Calculated properties

At the HSE level, CuAl5 in #47 shows a V/N of 15.5 Å³/atom.
According to LDA, PtIn2 in Fm-3m has a V/N of 21.1 Å³/atom. In experiments on it, the volume is 21.48 Å³/atom (diffraction).
According to MN12-SX, purple gold (AuAl2) has a calculated bandgap energy of 0.00 eV. As measured, it has a band gap of 0 eV (a metal, no gap).
At the GGA-PBEsol level, Na2MgHgF6 in R3 shows a V/N of 13.4 Å³/atom.
According to PET-MAD-S 1.6 (machine-learned potential), Ba2LaZrO6 in #12 (under 12 GPa) has a V/N of 15.2 Å³/atom.
At the r²SCAN level, orthorhombic Cu2GeSe3 in Imm2 (+1% biaxial strain in the (010) plane) shows a min. optical phonon freq. at Γ (imag. as negative) of 54.55 cm^-1.
At the GGA-PBEsol level, HfNbSi in #46 (using the HfWSi cell parameters) shows a calculated bandgap energy of 0.00 eV.
At the mBEEF level, In4BP3Sb2 in Cm shows a calculated bandgap energy of 0.31 eV.
At the GGA-PBEsol level, ZrSn in #123 shows an enthalpy of formation of -0.50 eV per atom.
At the GGA-PBEsol level, VAu in #129 shows a C12 of 192.9 GPa, a C13 of 170.5 GPa, a C33 of 233.4 GPa, a C44 of 63.85 GPa, a maximum local spin moment of 0.364 Bohr magnetons and a polycrystalline Poisson's ratio ν (Hill average) of 0.395.
At the rVV10 level, CrAlS3 in #36 shows a bulk modulus of 47 GPa.
At the revTPSS level, ZnCu2GeTeSe3 in #8 shows a calculated bandgap energy of 0.00 eV.
At the r²SCAN level, Ta3Nb3CN2 in #156 shows a phonon contribution to the basal-plane electrical resistivity at 300 K of 31.01 μΩ·cm, a phonon-limited resistivity along the c axis at 300 K of 29.91 μΩ·cm, a λe-ph of 0.661 and an electron MFP at 300 K of 4.219 nm.
At the WC level, AlGaF6 in R-3 shows a V/N of 11.1 Å³/atom.
At the r²SCAN50 level, Ca2SeTe in #123 shows a calculated bandgap energy of 4.95 eV.
At the LDA level, K2LiSb in #160 shows an electron effective mass m* of 0.16 m_e.
According to r²SCAN, Y2InN in #166 has an enthalpy of formation of -1.22 eV per atom.
According to HSE, Cu2SiS2Se in Imm2 has a calculated direct band gap of 1.364 eV.
According to r²SCAN, HfGe2TiO8 in #44 has a V/N of 10.4 Å³/atom.
At the rev-vdW-DF2 level, Ba4SrTe5 in #166 (remark: doubtful: it includes the strain energy of another functional's geometry) shows an enthalpy of formation of -1.83 eV per atom.
According to GGA-PBEsol, Ga6AlP3Sb4 in #160 has a min. optical phonon freq. at Γ (imag. as negative) of 28.69 cm^-1, a lattice thermal conductivity at 300 K, averaged over x, y and z of 13.66 W/mK, a κL (⊥ c, 300 K) of 15.51 W/mK, a κph ∥ c at 300 K of 9.961 W/mK and a lattice thermal conductivity (κxx + κyy + κzz)/3 at 300 K with one isotope per element of 13.88 W/mK.
According to r²SCAN, Ga3B4P7 in #119 (-3% (100) biaxial strain, out-of-plane dimension fixed) has a min. optical phonon freq. at Γ (imag. as negative) of 84.80 cm^-1.
According to LDA, BaSrPb2Br8 in #2 has an enthalpy of formation of -1.78 eV per atom.
At the LDA level, Na3SeO4H in #215 shows a V/N of 13.5 Å³/atom.